First-principles data

We ran r2SCAN+U on Ni4Mn5F18 in P321 and found that its crystal density is 4.37 g/cm^3 and its energy relative to competing phases is 24 meV/atom.

We ran HSE06 with spin-orbit coupling on TlScS2 in P63/mmc, hexagonal and found that its calculated bandgap energy is 1.24 eV. In the lab, TlScS2 (P63/mmc) shows a band gap of 1.51 eV (optical).

We ran r2SCAN on Na3PdSb in P213, cubic and found that its average volume per atom is 22.6 Å³/atom.

We ran r2SCAN+rVV10 on pyrochroite Mn(OH)2 in P-3m1 and found that its crystal density is 3.41 g/cm^3 and its cohesive energy Ec is 4.18 eV per atom. When it is measured, the density is 3.258 g/cm³ (pyrochroite, 291 K, specific gravity).

When SrTiWO6 in F-43m is calculated with r2SCAN, the crystal density is 5.99 g/cm^3, the energy relative to competing phases is 109 meV/atom and the cohesive energy Ec is 6.43 eV per atom.

When LuPtSn in F-43m is calculated with r2SCAN, the rigidity modulus is 40 GPa and the Young's modulus (Y) is 106 GPa.

When LuMg2TaO6 in Cm, monoclinic is calculated with HSE06, the net magnetization is 0.00 Bohr magnetons per atom.

We ran HSEsol on NaBaInP2 in I-4m2, tetragonal and found that its net magnetization is 0.00 Bohr magnetons per atom.

When NbNiGe in Pnma, orthorhombic is calculated with r2SCAN, the net magnetization is 0.00 Bohr magnetons per atom.

We ran r2SCAN+rVV10 on Eu2MgPBr3 in P-3m1, trigonal (remark: the magnetic order is undecided) and found that its net magnetization is 0.00 Bohr magnetons per atom.

We ran r2SCAN+rVV10 on CsNaH2 in P4/nmm and found that its net magnetization is 0.00 Bohr magnetons per atom.

We ran r2SCAN on Mn2Co5Sb in I41/amd and found that its largest site-resolved magnetic moment is 3.49 μ_B, its magnetization is 1.81 T, its magnitude of the spin polarisation P at the Fermi energy is 23 % and its lowest energy among non-FM spin configurations, referenced to FM is 181 meV per magnetic atom.